Computed values

* BaCdH2O2F2 (Pm, no. 6): DFT (r2SCAN) (remark: without LO-TO splitting) highest zone-center phonon frequency 3575 cm-1
* Al4Se3S3 (Cm), -1% uniaxial strain along [001]: HSE06+D3(BJ) calculated band gap 2.20 eV
* LuZrGe (P4/nmm): DFT (r2SCAN) density of states within about 0.2 eV of the Fermi level 0.523 states/eV per atom, Drude plasma energy (mean over directions) 3.032 eV, Drude plasma energy (in the basal plane) 3.472 eV, Drude plasma energy (along c) 1.862 eV, resistivity times mean free path, ρλ (mean over directions) 21.97 10⁻¹⁶ Ω m², resistivity times mean free path, ρλ (in the basal plane) 17.33 10⁻¹⁶ Ω m²
* magnesium chloride (I-42d, no. 122): hybrid DFT (HSE06) calculated smallest direct gap 6.860 eV; vs experimental value: MgCl2 (R-3m): band gap 7.5 eV (estimated from Cl K X-ray emission and absorption spectra)